Simulation summary

When trigonal ScTlSnBr6 (#149) is calculated with GGA-PBEsol, the bulk modulus K is 16 GPa. We ran HSE on monoclinic VCrNbC3 (#5) and found that its total magnetic moment per atom is 0.38 μB/atom. When Hf2ZrSe3Te3 (P31m) is calculated with rVV10, the formation energy is -1.03 eV per atom. We ran HSE on orthorhombic Zr2NiAl (#25) (remark: without LO-TO splitting) and found that its highest Γ-point phonon frequency is 349 cm^-1. We ran PET-OMat-S (machine-learned potential) on full-Heusler FeCo2Ga (biaxial ε∥ = +0.8%, (001) plane) and found that its E_strain is 0.978 meV per atom and its average in-plane stress (σxx + σyy)/2 (tensile > 0) is 1.687 GPa. We ran HSE on tetragonal AgGaGeSe4 (#82) (lattice fixed to that of AgGaSiSe4) and found that its computed band-gap energy is 2.27 eV. In the lab, unstrained Ag0.5Ga0.5Ge0.5Se2 (alloy, I-42d) shows a band gap of 2.01 eV (UV-Vis diffuse reflectance). When triclinic AgMnAlTe3 (#1) is calculated with r²SCAN (remark: doubtful), the effective mass of electrons is 0.28 m₀. When tetragonal TaCuZn2 (#123) is calculated with GGA-PBEsol, the elastic constant C13 is 129.6 GPa, the elastic constant C33 is 180.9 GPa, the elastic constant C44 is 115.2 GPa, the isotropically averaged Drude plasma energy is 6.113 eV, the ωp (basal plane) is 6.695 eV and the c-axis Drude plasma frequency is 4.738 eV. We ran r²SCAN on trigonal B2NP (#156) (biaxial ε∥ = +1%, (10-10) plane) (remark: without LO-TO splitting) and found that its highest Γ-point phonon frequency is 943 cm^-1. When monoclinic AsSeCl (#12) is calculated with r²SCAN+D3(BJ), the computed direct band gap is 1.375 eV. We ran GGA-PBEsol on tetragonal Ni2Al (#139) (lattice fixed to that of Pt2Al) and found that its density of states within about 0.2 eV of the Fermi energy is 0.749 states/eV per atom, its mean Fermi speed is 3.647 10⁵ m/s, its isotropically averaged Drude plasma energy is 4.912 eV, its ωp (basal plane) is 4.826 eV, its c-axis Drude plasma frequency is 5.079 eV and its product of resistivity and electron mean free path, averaged over directions is 9.454 10⁻¹⁶ Ω m². When rhombohedral GdAgO2 (#166) is calculated with GGA-PBEsol, the Γ-point frequency of the computational cell's topmost phonon branch is 598.9 cm^-1 and the maximum atom-resolved spin moment is 6.845 μB. When orthorhombic Mo2Rh3Ag3 (#38) is calculated with GGA-PBEsol, the volume per atom is 15.0 Å³ per atom. We ran MACE-MPA-0 (machine-learned potential) on cubic gallium antimonate (GaSbO4) (#216) and found that its formation energy is -1.44 eV per atom. When monoclinic HfZrTa2Si2 (#8) is calculated with HSE, the computed band-gap energy is 0.00 eV. We ran DD-PBE0 on orthorhombic Ra2SrS3 (#71) and found that its computed direct band gap is 3.888 eV. We ran PBEsol+SOC on trigonal VPtS3Te (#156) and found that its total magnetic moment per atom is 0.19 μB/atom. When orthorhombic NbTaWMo (#35) is calculated with GGA-PBEsol (remark: without LO-TO splitting), the highest Γ-point phonon frequency is 235 cm^-1. We ran GFN1-xTB (tight binding) on trigonal In5GaP5As (#156) (remark: without LO-TO splitting) and found that its highest Γ-point phonon frequency is 362 cm^-1. We ran MGGAC on chalcopyrite copper gallium sulfide (-3% [110] uniaxial strain) and found that its computed direct band gap is 1.699 eV. Measurements on unstrained CuGaS2 (chalcopyrite, I-42d) find a band gap of 2.5 eV (298 K, direct). We ran GFN1-xTB (tight binding) on trigonal In4P2AsSb (#156) (biaxial ε∥ = -1%, (0001) plane) and found that its volume per atom is 28.3 Å³ per atom. We ran HSE on tetragonal LaRuSi3 (#107) and found that its formation energy is -0.81 eV per atom. We ran GAM on trigonal TaWMo4 (#164) and found that its volume per atom is 16.1 Å³ per atom. When chalcopyrite zinc tin nitride is calculated with B1WC, the volume per atom is 13.2 Å³ per atom.